Computed values

At the r2SCAN meta-GGA level, Li5CuS3 in #129 shows a magnetic moment of 0.00 μB/atom.
At the DD-r2SCANH with spin-orbit coupling level, barium fluorochloride in #216 shows an excess of the least direct gap over the band gap by DD-r2SCANH of 0.05 eV.
According to r2SCAN meta-GGA, LaCuGe in P63/mmc has a calculated band gap of 0.00 eV.
According to GGA-PBE, Cs2LaReO6 in #225 has a calculated band gap of 1.74 eV.
According to r2SCAN meta-GGA, NaGa2H7 in #148 has a volume of 16.0 Å³/atom.
According to r2SCAN meta-GGA, BeAlP2 in I-42d has a formation energy of -0.31 eV/atom.
At the HSE06 hybrid DFT level, LiLu2CuSe4 in R-3m shows a calculated least direct gap of 1.91 eV.
As measured, CeRu2Ge2 (I4/mmm) has an ordered moment of 1.96 μB (for Ce) and a saturation moment per atom of 0.43 μB. At the r2SCAN meta-GGA level, CeRu2Ge2 in #139 shows a largest atomic moment of 0.90 μB, a magnetisation of 0.12 T and a size of the spin polarisation at Fermi level of 32 %.
At the RPBE against the same mixture level, cuprous oxide in #224 (compare: mixture) shows an energy in RPBE above the mixture of its competing phases of -32 meV per atom.
According to r2SCAN meta-GGA, KLa2Cu2As3 in #194 has a magnetic moment of 0.00 μB/atom.
As measured, TaSi2 (P6222) has a density of 9.07 g/cm³ (hexagonal, X-ray density). According to r2SCAN meta-GGA, C40 tantalum disilicide has a density of 9.11 g/cm³, an energy above competing phases of -104 meV/atom, a cohesive energy of 6.22 eV/atom and a states at Fermi level of 0.31 per eV per atom.
According to r2SCAN meta-GGA, LaNi4F12 in #204 has a magnetic moment of 0.00 μB/atom.
At the r2SCAN meta-GGA level, Lu2BiGaO6 in #36 shows a volume of 13.4 Å³/atom.
According to r2SCAN meta-GGA, SrRh2Sb2 in P4/nmm (no spin) has a formation energy of -0.78 eV/atom.
At the r2SCAN+rVV10 level, Na2CuZr2S5 in R3m shows a density of 3.74 g/cm³, an energy above competing phases of 115 meV/atom, a cohesive energy of 4.84 eV/atom and a states at Fermi level of 0.37 per eV per atom.
According to r2SCAN meta-GGA, Y3Ni4Si4 in #71 has a volume of 16.5 Å³/atom.
When SiO2 (phase not stated) is measured, the formation enthalpy is -910.9 kJ/mol (298.15 K, solid). According to GGA-PBE, SiO2 in C2 has a formation energy of -2.75 eV/atom.
Experimentally, NaPdZr2F11 (C2/m) has a volume of 14.82 Å³/atom (diffraction). According to r2SCAN meta-GGA, NaPdZr2F11 in #12 has a volume of 15.0 Å³/atom.
At the r2SCAN+rVV10 level, Rb4HgAs2 in R-3m shows a volume of 41.5 Å³/atom.
At the r2SCAN meta-GGA level, Au4In3Sn2 in #194 shows a density of 10.98 g/cm³, an energy above competing phases of -3 meV/atom, a cohesive energy of 3.27 eV/atom and a states at Fermi level of 0.30 per eV per atom.
According to r2SCAN+U, Fe9Si3O16 in #6 has a magnetic moment of 0.00 μB/atom.
At the GGA-PBE level, Cs2KGdCl6 in #14 shows a formation energy of -2.22 eV/atom.
According to HSE06 hybrid DFT, Ba2SrWO6 in #14 has a calculated band gap of 4.39 eV.
According to r2SCAN meta-GGA, Sr2ZnIrO6 in #14 has a density of 7.09 g/cm³, an energy above competing phases of -29 meV/atom and a cohesive energy of 4.93 eV/atom.